Computed values

B3LYP run on NaMnSb (P4/nmm, tetragonal), -1.5% uniaxial strain along [100] finished: net spin moment = 0.00 μ_B/atom
r2SCAN run on ZrCu2Ni2Ga (Imm2), +1% biaxial strain in the (001) plane (remark: without LO-TO splitting) finished: highest phonon wavenumber at q = 0 (without LO–TO splitting) = 362 1/cm
HISS+SOC run on Cu2HfS3 (C2/m, monoclinic) finished: computed band-gap energy = 2.10 eV
PET-OMat-S (machine-learned potential) run on MoNi3 (Pmmm, orthorhombic) finished: bulk modulus K = 214 GPa
LDA run on V4AuC2S (P-6m2) finished: N(E) within ~0.2 eV of EF = 0.673 states/eV per atom
WC run on Ca2NiPd (Fm-3m), on the lattice of Ca2PtPd (remark: doubtful) finished: average electron speed at the Fermi level = 4.164 10⁵ m/s, largest on-site spin moment = 0.000 Bohr magnetons
r2SCAN run on VMo7 (P4/mmm, tetragonal) finished: cell volume per atom = 15.3 Å^3/atom
PBEsol run on Hf3VN4 (P-6m2, hexagonal) finished: wavenumber of the lowest-lying optical phonon at the Brillouin zone centre (negative if imaginary) = 83.31 1/cm, ρab (phonon-limited, 300 K) = 112.0 μΩ·cm, 300 K lattice-scattering resistivity along c = 36.71 μΩ·cm, e-ph coupling constant = 0.828, mean free path le of conduction electrons at 300 K = 2.302 nm
GW (G₀W₀@r²SCAN) run on ordered Cd0.25Zn0.75S (R3m, rhombohedral) finished: computed band-gap energy = 2.81 eV; vs measured: Cd0.25Zn0.75S (alloy, P63mc): band gap = 3.2 eV (film, optical absorption)
HSE06 run on FeGa2 (Fm-3m, cubic) (remark: not the ground state; doubtful) finished: computed band-gap energy = 0.00 eV
r²SCAN0 run on BaMg2As2 (I4/mmm, tetragonal) finished: computed band-gap energy = 2.00 eV
PET-MAD-S 1.6 (machine-learned potential) run on Ag2CdSnTe3Se (Cm) finished: cell volume per atom = 32.4 Å^3/atom